First-principles data

Within r²SCAN+rVV10, Ti substituting for Ge in Fe2CoGe (F-43m) (1 in 8) (remark: doubtful) is found to have a D(E) averaged from about 0.4 eV below to about 0.4 eV above E_F of 0.627 states/eV per atom, a near-E_F spin polarization of -38.03 %, a total magnetization of the cell of 47.44 μB and a largest atomic spin magnetic moment of 2.956 μB.
Within rVV10, BaBi2F12 (P-1, no. 2) (remark: without LO-TO splitting) is found to have an ω_max(Γ) of 553 cm-1.
Within r2SCAN, L12 Fe3Ni (Pm-3m) is found to have a D(E) averaged from about 0.4 eV below to about 0.4 eV above E_F of 0.912 states/eV per atom, a near-E_F spin polarization of -72.34 % and a largest atomic spin magnetic moment of 2.879 μB.
Within HISS, the Fe4Co3PtNi2(010) surface (Amm2, no. 38) (3.6 Å thick layer) (remark: doubtful: it includes the strain energy of another functional's geometry) is found to have a surface energy per unit area of 1.60 J m-2.
the Bi2SO6(001) surface (C2/c, no. 15) (3.9 Å thick layer) was studied in HSE06, where its CBM depth below vacuum equals 2.06 eV.
Within r2SCAN, the (100) surface of Zr3TiN4 (I4/mmm) (11.2 Å film) is found to have a D(E) averaged from about 0.2 eV below to about 0.2 eV above E_F of 0.382 states/eV per atom.
Within r2SCAN, the RhPt2Ge4(010) surface (C2/m, no. 12) (5.0 Å thick layer) is found to have a calculated band-gap energy of 0.00 eV.
MgRuO4 (Pnc2, no. 30) was studied in PBEsol+DMFT, where its maximum long-time d-shell magnetic moment in the paramagnetic phase equals 0.584 μB and its largest instantaneous d-shell magnetic moment equals 1.783 μB.
Zn replacing Sn in Cu5Sn (F-43m, no. 216) (substitution level 1/4) was studied in r2SCAN, where its a-axis length equals 6.819 angstrom, its doped-site bond distance d_avg, averaged over the 16 nearest neighbours equals 2.795 angstrom and its change in cell volume per atom equals -1.378 %.
Within r²SCAN+rVV10, the FePt3Ga(100) surface (C2/c, no. 15) (4.4 Å thick layer) is found to have a work function Φ of 5.05 eV.
Within optPBE-vdW, Pd6Ga6AlCd2 (R-3, no. 148) (remark: doubtful) is found to have a D(E) averaged from about 0.4 eV below to about 0.4 eV above E_F of 0.369 states/eV per atom.
Within HSE06, a neutral Al-site vacancy in V6AlSn (Pm-3, no. 200) (32-atom simulation cell) is found to have a D(E) averaged from about 0.4 eV below to about 0.4 eV above E_F of 0.787 states/eV per atom.
Within PBEsol+U, C replacing O (site 3 of 4) in NbVO5 (Pnma, no. 62) (substitution level 1/20) is found to have a calculated largest spacing between adjacent energy levels near the Fermi level of 0.884 eV and a calculated E_LUMO − E_HOMO of 0.884 eV.
V substituting for Zr in K2Ag2ZrTe4 (C222) (1 in 4) was studied in HSE06, where its calculated largest spacing between adjacent energy levels near the Fermi level equals 1.296 eV, its calculated E_LUMO − E_HOMO equals 1.296 eV, its total magnetization of the cell equals 1 μB and its largest atomic spin magnetic moment equals 1.431 μB.
Within r²SCAN+D3(BJ), a free-standing 2D crystal of PtTa2Se6 (C2/m, no. 12) (1 layer thick) is found to have a formation enthalpy of -0.68 eV per atom.
Within PBEsol, a neutral O-site vacancy (next to 1 Ir) in Ba2IrO4 (I4/mmm, no. 139) (35-atom cell, μ_i = μ_i(pure element)) (remark: doubtful: two programs disagree under PBEsol) is found to have a formation energy E_f of 3.72 eV.
The (110) surface of Pd2Cu (I4/mmm) (9.6 Å film) was studied in r²SCAN+SOC, where its work function Φ equals 5.00 eV.
BaSiGe (P2/c, no. 13) was studied in vdW-DF2, where its D(E) averaged from about 0.4 eV below to about 0.4 eV above E_F equals 0.226 states/eV per atom.
the CaY2Te3(11-20) surface (P-3m1, no. 164) (8.7 Å thick layer) was studied in vdW-DF2, where its work function Φ equals 3.48 eV.
Sr2Pd4AuGa3 (P-4m2, no. 115) was studied in PET-MAD-S 1.6 (machine-learned potential), where its formation enthalpy equals -0.71 eV per atom.
A neutral Y-site vacancy in YHfPt6 (P4/mmm, no. 123) (32-atom simulation cell) was studied in AM05, where its D(E) averaged from about 0.4 eV below to about 0.4 eV above E_F equals 0.648 states/eV per atom.
Neutral antisite Te on the Ti sublattice in TiFeTe (F-43m, no. 216) (48-atom simulation cell) was studied in HSE06, where its calculated largest spacing between adjacent energy levels near the Fermi level equals 1.047 eV and its calculated E_LUMO − E_HOMO equals 1.047 eV.
Ti5NbTa2C6 (Amm2, no. 38) was studied in r2SCAN, where its Nb–neighbour distance averaged over the 5 closest atoms equals 2.190 angstrom.
In the lab, MgPt3 (Pm-3m) shows a formation enthalpy of -178 kJ/mol (powder, 298 K, solution calorimetry in tin). MgPt3 (Cmmm, no. 65) was studied in LDA, where its formation enthalpy equals -0.56 eV per atom.